DFT results

In experiments on unstrained HfSiO4 (I41/amd), the volume is 10.73 Å³/atom (diffraction). With SevenNet-l3i5 (machine-learned potential), we obtain for HfSiO4 (I41/amd) (-2% biaxial strain in the (110) plane) a V/N of 10.8 Å³/atom.